How well do first-principles methods describe LiMgPO4 (Pnma)?

### Static dielectric constant
| source | value | notes |
|---|---|---|
| experiment | 6.4 | ceramic, microwave, sintered at 950 C for 2 h |
| PBE+D3 | 7.39 | calculated |
| revPBE | 8.77 | calculated |
| PBEsol | 7.52 | calculated |
| r2SCANh | 7.04 | calculated |
| r2SCAN | 7.13 | calculated |
| HSE06 | 7.58 | calculated |
| LDA | 7.14 | calculated |
| PBE | 8.17 | calculated |
| r2SCAN+rVV10 | 6.91 | calculated |
| PBE0 | 7.52 | calculated |
| BLYP | 9.03 | calculated |
| revPBE+D3 | 7.11 | calculated |
| RPBE | 8.97 | calculated |
| r2SCAN0 | 6.93 | calculated |

### Volume
| source | value | notes |
|---|---|---|
| experiment | 10.05 Å³/atom | diffraction |
| PBEsol | 9.986 Å³/atom | calculated |
| PBE | 10.36 Å³/atom | calculated |
| HSE06+D3 | 9.65 Å³/atom | calculated |
| HSE06 | 10.01 Å³/atom | calculated |
| r2SCAN | 9.96 Å³/atom | calculated |
| LDA | 9.58 Å³/atom | calculated |
| r2SCAN+D4 | 9.85 Å³/atom | calculated |
| r2SCANh | 9.89 Å³/atom | calculated |
| PBE0 | 10 Å³/atom | calculated |
| BLYP | 10.56 Å³/atom | calculated |
| PBE+D3 | 9.99 Å³/atom | calculated |
| r2SCAN+D3 | 9.8 Å³/atom | calculated |
| HSEsol | 9.78 Å³/atom | calculated |
| B3LYP | 10.2 Å³/atom | calculated |

### Lattice thermal conductivity at 300 K
| source | value | notes |
|---|---|---|
| experiment | 7.1 W/(m K) | thermal conductivity, ceramic, sintered tape |
| r2SCAN | 5.4 W/(m K) | calculated |
| Boltzmann equation in r2SCAN | 5.3 W/(m K) | calculated |